{"formula": "NbW", "sg": "P2_1/m, #11", "case": "under an applied pressure of 12 GPa", "xc": "DFT-PBE", "volume [Å³/atom]": 16.2}
{"formula": "Hf2CSi", "sg": "Pmc2_1, #26", "xc": "DFT-r2SCAN", "volume [Å³/atom]": 14.1}
{"formula": "titanium dioxide-II", "sg": "Pbcn, #60", "xc": "DFT-PBE", "volume [Å³/atom]": 10.5, "experiment": "TiO2 (P42/mnm): volume 10.38 Å³/atom (diffraction)"}
{"formula": "Nb5CN4", "sg": "P-6m2", "case": "at 12 GPa", "xc": "DFT-PBEsol", "volume [Å³/atom]": 10.4}
{"formula": "NbReGe2Si2", "sg": "Cm, #8", "xc": "DFT-PBEsol", "volume [Å³/atom]": 14.4}
{"formula": "SiGe3", "sg": "P-4m2, #115", "xc": "PBEsol+SOC", "volume [Å³/atom]": 22.3}
{"formula": "Li2CO3 (lithium carbonate)", "sg": "C2/m, #12", "xc": "DFT (LDA)", "volume [Å³/atom]": 8.2, "experiment": "Li2CO3 (C2/c): volume 9.74 Å³/atom (diffraction)"}
{"formula": "PbSiSb2", "sg": "R3m, #160", "xc": "DFT (LDA)", "volume [Å³/atom]": 33.3}
{"formula": "CdHgS2", "sg": "P3m1, #156", "case": "uniaxial strain ε = +2% along [11-20]", "xc": "Stillinger-Weber (force field)", "volume [Å³/atom]": 25.2}
{"formula": "ZrTiO4 (zirconium titanate)", "sg": "Cmmm, #65", "xc": "DFT-PBEsol", "volume [Å³/atom]": 11.5}
{"formula": "Li6CS", "sg": "P-6m2", "xc": "DFT-r2SCAN", "remark": "doubtful", "volume [Å³/atom]": 12.1}
{"formula": "InSn2N", "sg": "P63/mmc", "xc": "PET-OMAD-S (machine-learned potential)", "volume [Å³/atom]": 20.3}